Calculated properties

| compound | symmetry | case | expt. | method | remark | V/N [Å^3/atom] |
|---|---|---|---|---|---|---|
| Cs2KCo3Se6 | C2/m, #12 | - | - | r2SCAN meta-GGA | - | 23.0 |
| Nb5Cu | P4/mmm, #123 | - | - | DFT-LDA | - | 16.2 |
| Zn2Hg2SeTe3 | P3m1, #156 | -2.4% biaxial strain in the (10-10) plane | - | PET-MAD-S 1.6 (machine-learned potential) | - | 29.8 |
| PtCd3 | C2/m, #12 | - | - | DFT-LDA | - | 17.7 |
| TiSi2C3 | P3m1, #156 | - | - | DFT (PBEsol) | - | 11.2 |
| In3GaAs3Sb | Pm, #6 | +0.75% uniaxial strain along [001] | - | HISS+SOC | - | 28.0 |
| InGa2AlP4 | I-42m | - | - | SevenNet-0 (machine-learned potential) | - | 22.1 |
| ZnCd2Al3Bi3Te3 | Cm, #8 | - | - | DFT (PBEsol) | - | 31.9 |
| WFe2Ni | P4/mmm, #123 | at 2.5 GPa | - | SOGGA | - | 11.3 |
| Ba4SnGe3O12 | P1, #1 | - | - | MACE-MPA-0 (machine-learned potential) | - | 18.2 |
| Ag10CoNi | I4/mmm, #139 | - | - | DFT (PBEsol) | - | 15.6 |
| AlB2-type HfB2 | P6/mmm | - | volume = 9.90 Å³/atom (diffraction) | rev-vdW-DF2 | - | 9.9 |
| ordered Cd0.2Zn0.8Te | R3m, #160 | - | - | DFT-LDA | - | 28.5 |
| V3ReW2P6 | P-31m, #162 | - | - | SOGGA | - | 13.3 |
| La2CoRh2Ni | C2/m, #12 | -0.8% uniaxial strain along [010] | - | r2SCAN meta-GGA | - | 17.3 |
| Y2O2BrI | P4mm, #99 | - | - | DFT-LDA | - | 20.7 |
| B3AlN3As | Cm | - | - | HISS | - | 8.6 |
| VSi2 | Cmcm | - | VSi2 (P6422): volume = 12.82 Å³/atom (diffraction) | PET-OMAD-S (machine-learned potential) | doubtful: it relaxed to a cell whose proportions differ from the given one's by over 8% | 12.7 |
| Ti2InAl3 | Cmmm | - | - | DFT (PBEsol) | - | 16.6 |
| TaNbGaB | Cm, #8 | - | - | r2SCAN meta-GGA | - | 15.0 |
| LiCuInAlTe4 | I-4, #82 | - | - | vdW-DF2 | - | 33.2 |
| Fe2AlSi | P4/mmm, #123 | -2.4% biaxial strain in the (100) plane | - | MS-B86bl | - | 10.6 |
| Sc2O2S (scandium oxysulfide) | P-3m1, #164 | - | Sc2O2S (P63/mmc): volume = 13.43 Å³/atom (diffraction) | DFT (PBEsol) | - | 13.3 |
| ordered Cd0.25Hg0.75Te | R3m, #160 | at 2 GPa | - | GAM | - | 36.9 |
| Zr3Ru6Sn2Ge | Immm, #71 | - | - | r2SCAN-L | - | 16.4 |
| ZrTiCu | I4mm, #107 | - | - | HSE06 hybrid DFT | - | 17.4 |
| Ag4H3F | I4/mmm, #139 | - | - | DFT (PBEsol) | - | 11.6 |
| SrZn5 | P6/mmm | - | SrZn5 (Pnma): volume = 19.59 Å³/atom (diffraction) | PET-OMat-S (machine-learned potential) | - | 19.1 |
| δ′-dititanium nitride | - | +2% biaxial strain in the (001) plane | unstrained Ti2N (I41/amd): volume = 12.58 Å³/atom (diffraction) | DFT-LDA | - | 12.4 |
| ZrTi3N4 | Pmmm | - | - | r2SCAN meta-GGA | - | 10.2 |
| zinc-blende nickel mononitride | - | - | - | DFT (PBEsol) | - | 9.7 |
| tetragonal potassium niobium oxide | - | -1.5% uniaxial strain along [001] | unstrained KNbO3 (P4mm): volume = 12.98 Å³/atom (diffraction) | DFT (PBEsol) | - | 12.7 |